Calculated properties

[MACE-MPA-0 (machine-learned potential)] ilmenite TiFeO3 [R-3]: atomic volume = 11.1 Å³ per atom [lab value: volume 10.53 Å³/atom (diffraction)]
[LDA] In6GeS [P-6m2], at 1 GPa: atomic volume = 28.0 Å³ per atom
[EDIP (force field)] R8 Si [R3̄], at 7.5 GPa: atomic volume = 17.2 Å³ per atom [lab value: Si (Fd-3m) at ambient pressure: volume 20.02 Å³/atom (diffraction)]
[PET-OMat-S (machine-learned potential)] monoclinic Hf₂ZrTiN₄ [P2/m], biaxial ε∥ = -1.5%, (001) plane: atomic volume = 11.2 Å³ per atom